Task: estimate the TPSS result for hexagonal Li2SeO (space group P63mc) (remark: doubtful: it includes the strain energy of another functional's geometry).
Answer: heat of formation -1.04 eV/atom

Task: estimate the HSE06@PBE result for monoclinic LaLuTa2O8 (space group C2) (under biaxial strain of -2.4% in the (100) plane).
Answer: theoretical E_gap 5.88 eV

Task: estimate the HSE03 result for Sr2ZrSnO6 (space group P4/mbm) (remark: doubtful: it includes the strain energy of another functional's geometry).
Answer: E − E(I4/m ordering) 9.448 meV per atom

Q: What does LAK give for monoclinic In3GaTeSe3 (space group Cm) (ε_[001] = +2%, uniaxial)?
A: The CBM effective mass is 0.12 m_0.

Task: estimate the rev-vdW-DF2 result for hexagonal WMoTe4 (space group P-6m2) (under biaxial strain of -0.75% in the (0001) plane).
Answer: atomic volume 25.1 Å³ per atom

Task: estimate the r2SCAN result for hexagonal W6CdSiSe6 (space group P-6).
Answer: theoretical E_gap 0.00 eV

Q: What does PBE give for tetragonal Hf2Zr2NbN5 (space group I4/mmm) (at p = 2.5 GPa)?
A: The DOS within ~0.2 eV of EF is 0.308 states/eV per atom.

Experimentally, unstrained HfS2 (1T, P-3m1) has a highest zone-centre phonon of 340.2 cm⁻¹ (300 K, Raman scattering).
Q: What does PBE+D3(BJ) give for CdI2-type hafnium disulfide (under biaxial strain of +1% in the (0001) plane) (remark: without LO-TO splitting)?
A: The highest optical phonon frequency at Γ is 328 cm-1.

Q: What does PBEsol give for trigonal InGaN2 (space group P3m1) (ε_[11-20] = -1.5%, uniaxial)?
A: The mean strain normal to the load axis is 0.408 %.

Q: What does PET-OMat-S (machine-learned potential) give for trigonal Pb6S5Se (space group P-3m1) (under biaxial strain of -2.4% in the (0001) plane)?
A: The atomic volume is 26.9 Å³ per atom.

Task: estimate the HSE06@PBE result for GeSiN2O (space group Cm).
Answer: theoretical E_gap 4.91 eV

Task: estimate the r2SCAN result for orthorhombic Nb3W2Mo2 (space group Fmm2).
Answer: atomic volume 16.7 Å³ per atom

Task: estimate the PBEsol result for rhombohedral InAlO3 (space group R32) (ε_[1-100] = +0.75%, uniaxial) (remark: doubtful).
Answer: hole effective mass mh* harmonically averaged over directions 1.661 m_0

Task: estimate the PBEsol result for monoclinic Pd2Ni2SiGe3 (space group Pm) (+3% strain along the [100] axis, no transverse cell relaxation).
Answer: DOS within ~0.2 eV of EF 0.354 states/eV per atom, strain energy 9.195 meV per atom and σ (uniaxial, tension positive) 6.296 GPa

Q: What does HSE06@PBE give for trigonal Zn4GeSiO8 (space group P3m1)?
A: The theoretical E_gap is 3.83 eV.

Task: estimate the r²SCAN+rVV10 result for rhombohedral InSbTe3 (space group R3m) (remark: doubtful).
Answer: DOS within ~0.2 eV of EF 0.111 states/eV per atom

Task: estimate the PBE result for tetragonal Na5Cl4Br (space group I4/mmm).
Answer: CBM effective mass 0.38 m_0

Task: estimate the r2SCAN result for hexagonal V2Si (space group P63/mmc) (remark: doubtful: it includes the strain energy of another functional's geometry).
Answer: heat of formation -0.40 eV/atom

Q: What does PBE give for orthorhombic Cs2Au2I3Cl3 (space group Fmm2) (ε_[001] = -3.6%, uniaxial)?
A: The CBM effective mass is 0.21 m_0.

Task: estimate the PET-OMat-S+D3(BJ) (machine-learned potential) result for cubic germanium nitride (Ge3N4) (space group I-43d).
Answer: atomic volume 11.4 Å³ per atom

Q: What does rSCAN give for orthorhombic Ca4Mg7Zn (space group Amm2)?
A: The DOS within ~0.4 eV of EF is 0.600 states/eV per atom.

Q: What does SCAN give for trigonal Mn2SSe (space group P3m1)?
A: The largest single-site spin moment (m_max) is 4.474 μ_B.

Q: What does PBE give for GdCo5 (space group P6/mmm) (-3% uniaxial strain along [0001])?
A: The mean strain normal to the load axis is 1.275 %.

Q: What does HSEsol give for monoclinic Ba4FeNiO8 (space group Pc) (under biaxial strain of +2.25% in the (001) plane)?
A: The largest single-site spin moment (m_max) is 2.975 μ_B.

Task: estimate the LDA result for hexagonal InBNP (space group P-6m2).
Answer: DOS within ~0.2 eV of EF 0.859 states/eV per atom

Task: estimate the r2SCAN result for tetragonal Cd7Sn (space group P4/mmm) (under +3% shear between [001] and [100]) (remark: doubtful).
Answer: strain energy -0.993 meV per atom

Q: What does LDA give for tetragonal AgCuZn2 (space group P4/mmm)?
A: The DOS within ~0.2 eV of EF is 0.255 states/eV per atom and the average electron speed at the Fermi level is 11.97 10⁵ m/s.

Experiment gives MnTe (P63/mmc) a band gap of 1.3 eV (roughly, an indirect gap, at liquid-helium temperature, on a bulk sample).
Q: What does AM05 give for hexagonal manganese telluride (MnTe) (space group P63/mmc) (under biaxial strain of -1.5% in the (0001) plane)?
A: The theoretical E_gap is 0.00 eV.

In experiments on HgSe (F-43m), the highest zone-centre phonon is 133 cm⁻¹ (90 K, Raman scattering).
Q: What does PBE+D3(BJ) give for cinnabar-type mercury selenide (remark: without LO-TO splitting)?
A: The highest optical phonon frequency at Γ is 209 cm-1.

Task: estimate the PET-OMat-S (machine-learned potential) result for orthorhombic WMoN2 (space group Pmm2).
Answer: atomic volume 10.3 Å³ per atom

Task: estimate the PBE0@PBE result for Hf3ZrO8 (space group Cmmm) (at 15 GPa).
Answer: theoretical E_gap 6.27 eV

In the lab, BaO (Fm-3m) shows a band gap of 4.2 eV (single crystal).
Q: What does HSE06@PBE give for tetragonal barium oxide (BaO) (space group P4/nmm)?
A: The theoretical E_gap is 5.11 eV.